First-principles data

According to PBE, CaTi2Pb2 (space group P4/nmm) has a density of states within about 0.2 eV of the Fermi level of 1.667 states/eV per atom.
According to B3LYP, Al4Se3S (space group P3m1) (on the lattice of Ga4Se3S) has a theoretical band gap of 2.37 eV.
At the PBE0@PBE level, Au2WS4 (space group P-42m) (+3% uniaxial strain along [110], other dimensions held) shows a theoretical band gap of 2.09 eV.
At the MEAM (force field) level, Fe (space group I4/mmm) (-3% biaxial strain in the (100) plane, other dimensions held) shows an energy relative to the unstrained cell of 33.59 meV/atom and a mean in-plane stress, positive in tension of -15.81 GPa.
At the AM05 level, a 2D sheet of ZrVP2Cl2 (remark: doubtful: it includes the strain energy of another functional's geometry) shows a formation energy of -0.81 eV/atom.
According to r2SCAN, wolframite-type ScTaO4 has a lattice constant a of 4.816 Å, a lattice constant b of 5.703 Å, a lattice constant c of 5.125 Å, a density of 6.842 g/cm³, a mean distance to the nearest neighbour of 1.957 Å and a β of the conventional cell of 91.43 °.
At the PBEsol level, hexagonal diamond Si (remark: doubtful: the gap is so narrow that the bands may be inverted) shows a hole mass (harmonic mean over directions) of 0.263 m_e. In the lab, Si (phase not stated) shows a hole mass of 0.56 m_e (4.2 K).
According to PBEsol, ScNbO4 (space group P-4m2) has a density of 5.391 g/cm³, a mean distance to the nearest neighbour of 2.001 Å, a lattice constant a of 3.474 Å, a lattice constant c of 5.152 Å and a mean distance from the Sc site to its 4 nearest neighbours of 2.039 Å.
At the PBEsol level, PbHgTe2 (space group P4/mmm) shows a formation energy of -0.17 eV/atom.
According to PBE, Zr3SiO4 (space group Imm2) has a theoretical band gap of 0.00 eV.
At the PBE level, S (space group P3121) (remark: doubtful: it includes the strain energy of another functional's geometry) shows an energy relative to the P3221 structure of 0.11 meV/atom.
At the PBE+D2 level, AgCl (space group Pm-3m) (remark: doubtful: it includes the strain energy of another functional's geometry) shows an energy relative to the Cmcm structure of 65.82 meV/atom.
At the PET-MAD-S 1.6 (machine-learned potential) level, In2GaTe2Se (space group Immm) (+3% uniaxial strain along [010]) shows an energy relative to the unstrained cell of 4.861 meV/atom and a uniaxial stress, positive in tension of 1.850 GPa.
At the LDA level, wurtzite AlAs (space group P63mc) (+3% shear strain between [0001] and [11-20]) (remark: without LO-TO splitting) shows a highest zone-center phonon frequency of 363 cm-1. In the lab, unstrained AlAs (zinc blende, F-43m) shows a highest zone-centre phonon of 363 cm⁻¹ (Raman).
At the PBEsol level, Ba2VTaO6 (space group P4/mmm) shows a net magnetic moment of 0.17 μB/atom.
According to HSE06@PBE, ZrO2 (space group P42/nmc) (+2.4% biaxial strain in the (001) plane, other dimensions held) has a theoretical smallest direct gap of 5.773 eV. As measured, ZrO2 (tetragonal, P42/nmc) has a smallest direct gap of 5.87 eV (film, nanostructure, 5 nm layers in Al2O3 nanolaminate, Al2O3 absorption subtracted, optical transmission and reflection).
According to PBEsol+U, VRuO4 (space group Cmmm) (-1% biaxial strain in the (001) plane) has a density of states within about 0.2 eV of the Fermi level of 0.623 states/eV per atom.
According to r2SCAN, CaPbSn2O6 (space group Pmm2) (on the lattice of CaPbZr2O6) (remark: doubtful) has a hole mass (harmonic mean over directions) of 2.183 m_e.
At the PBE+U level, CaCuFeF6 (space group P-31c) shows a formation energy of -2.84 eV/atom.
At the PBE level, Mg2TiGeO6 (space group R3) (-3% biaxial strain in the (0001) plane) (remark: doubtful: the differences between the cells may be largely numerical noise or rounding) shows a hole mass (harmonic mean over directions) of 1.296 m_e.
According to BLYP, Pb2SSe (space group R-3m) (started as Cm) has an energy relative to the R-3m structure of 0.00 meV/atom.
According to HSE06@PBE, HfSiC2 (space group P63mc) has a theoretical band gap of 1.81 eV.
At the PBE level, Ge2Si (space group I4/mmm) shows a density of states within about 0.2 eV of the Fermi level of 0.469 states/eV per atom, a mean Fermi velocity of 10.81 10⁵ m/s and an energy relative to the Pmn21 structure of 414.1 meV/atom.
According to HSE06@PBE, Ag2PbO2 (space group C2/c) (-1% uniaxial strain along [100]) has a theoretical smallest direct gap of 2.739 eV.